DFT results

Crystal & Symmetry & System & Method & Remark & Result & experiment \\
\hline
SnAgCsCl$_6$ & P312, No. 149 & - & PBEsol & doubtful & directionally averaged hole effective mass (harmonic mean) 5.052 m_e & - \\
KTaO3 & Pm-3m & As substituting for Ta, 12.5% As & TASK & - & photon energy at which the absorption coefficient reaches 10 μm⁻¹ 4.089 eV; power reflection coefficient at 589 nm 13.11 %; refractive index at 589 nm 2.135; k at 589 nm 0.000; refractive index at 193 nm 2.221; k at 193 nm 1.310 & - \\
KB$_3$H$_8$ & Cmcm, No. 63 & Ga-on-B substitution (Ga$_{B}$) (4-fold site), substitution level 1/12 & HSE06 & - & computed largest eigenvalue gap in the neighborhood of the Fermi level 6.866 eV; computed E$_{LUMO}$ − E$_{HOMO}$ 6.866 eV & - \\
Sn$_2$Au$_3$Sb & C2/c, No. 15 & (001) slab, thickness t = 9.5 Å & HSE06 & doubtful: it includes the strain energy of another functional's geometry & E$_{surf}$ 0.59 J/m^2 & - \\
Cs$_2$SiH$_6$ & Fm-3m, No. 225 & - & LDA & - & directionally averaged hole effective mass (harmonic mean) 1.704 m_e & - \\
M'-TaGdO$_4$ & - & - & PBEsol & - & volume per atom 12.4 Å³ per atom & volume = 12.61 Å³/atom (diffraction) \\
Cd3Se2Te & Imm2 & - & r2SCAN+rVV10 & - & computed largest eigenvalue gap in the neighborhood of the Fermi level 0.865 eV; computed E$_{LUMO}$ − E$_{HOMO}$ 0.865 eV & - \\
WPd12In3 & P4/mmm & neutral Pd vacancy (site 4 of 5), 32-atom cell, from the pure elements & rMS-RPBEl & doubtful: it includes the strain energy of another functional's geometry & defect formation enthalpy ΔH$_f$ 1.96 eV & - \\